Calculated properties

PET-OMat-S (machine-learned potential) run on Ni3AgInBi (P-6m2, No. 187) finished: formation energy = 0.3 eV atom⁻¹
B3PW91 run on NaZnF3 (R3c) finished: calculated E_g = 6.4 eV
DFT (r2SCAN) run on Ti2Fe2Ir4CoNi3Ga4 (Fmm2, No. 42) finished: calculated E_g = 0.0 eV
r2SCAN+rVV10 run on C4H6I2N2Zn (Cmcm, No. 63) finished: atomic volume = 17 Å3/atom [observed: volume = 17.37 Å³/atom (220 K, diffraction)]
r2SCAN+rVV10 run on CsAcSe2 (P63/mmc, No. 194) finished: atomic volume = 38 Å3/atom
DFT (r2SCAN) run on Cu2LaYS4 (I-4m2, No. 119) finished: atomic volume = 21 Å3/atom
PET-OMat-S (machine-learned potential) run on Ti3NbCu2 (P4/mmm, No. 123), (100) plane strained biaxially by +2.4%, remaining dimensions unchanged finished: E(ε) − E(0) = 13.14 meV atom⁻¹, average in-plane stress (tensile positive) = 5.375 GPa
DFT (PBEsol) run on Al2TeSe, freestanding sheet (remark: doubtful) finished: conduction band minimum below the vacuum level = 3.9 eV